Computed values

[HSE06] O5 V2 (space group Pnma, No. 62): volume = 15.3 Å³ per atom; vs observed: O5 V2 (Pmmn): volume = 12.65 Å³/atom (diffraction)
[r²SCAN] Li1 S6 Se2 Ta1 W3 (space group P63/mmc, No. 194): formation energy = -1.01 eV per atom